{"formula": "F–Si(NH)–S–Si(O)–CN dimers", "xc": "PBE", "energy cost of strain and steric crowding [eV per dimer]": 2.41, "ionisation energy [eV]": 7.15}
{"formula": "AlOCl", "sg": "Pmmn", "case": "(001) surface plane", "xc": "r2SCAN+D4", "ionization potential (IP) [eV]": 8.22}
{"formula": "diamond NV⁻ (back-site Si, ¹³C abundance 0.53%, ²⁹Si abundance 10%) at strain ε = (+0.1, +0.1, 0)%", "xc": "r2SCAN with core polarisation", "¹³C Fermi contact term at C1 [MHz]": 155}
{"formula": "Ba2As", "sg": "P-3m1", "case": "(10-12) surface plane", "xc": "PBE", "E_surf [J/m^2]": 0.40}
{"formula": "zinc-doped InSe with a dopant concentration of 10^17.45 cm⁻³, grown at 650 °C and anion share 1", "xc": "r2SCAN", "base-10 logarithm of the hole concentration per cm³": 17.21, "solid solubility as log10(atoms/cm³)": 17.43, "supersaturation in energy terms [eV]": 0.00456}
{"formula": "Ca3GeO4Cl2", "sg": "Pnma", "xc": "r2SCAN", "ρ [g/cm^3]": 3.16, "E_hull (compound itself excluded from the hull) [meV atom⁻¹]": 4, "atomization energy per atom [eV/atom]": 5.19}
{"formula": "Lu2Pt", "sg": "Pnma", "xc": "r2SCAN", "magnetic moment [μB per atom]": 0.00}
{"formula": "BaMg2Sb2", "sg": "P-3m1", "observed": "volume 31.92 Å³/atom (diffraction)", "xc": "HSE06", "cell volume per atom [Å³ per atom]": 32.4}
{"formula": "CsTlCl3", "sg": "Fm-3m", "observed": "CsTlCl3 (perovskite): optical gap 2.5 eV (approximate value)", "xc": "HSE06", "computed energy band gap [eV]": 1.50}
{"formula": "WC/HfO2 (2.1 nm)/SiO2 (0.5 nm) with 1 Sc in the cap plane and 3 C in the oxygen plane", "xc": "Tsu-Esaki tunnelling with the PBEsol/HSE06 barrier and PBEsol band mass", "decimal logarithm of the gate-oxide leakage current density [A/cm²]": -5.35}
{"formula": "CsInBr2", "sg": "Cmcm", "case": "(010) surface plane", "xc": "r2SCAN+rVV10", "ionization potential (IP) [eV]": 3.53}
{"formula": "NaTbCl4", "sg": "P-1", "xc": "r2SCAN+rVV10", "remark": "4f moments left out", "magnetic moment [μB per atom]": 0.00}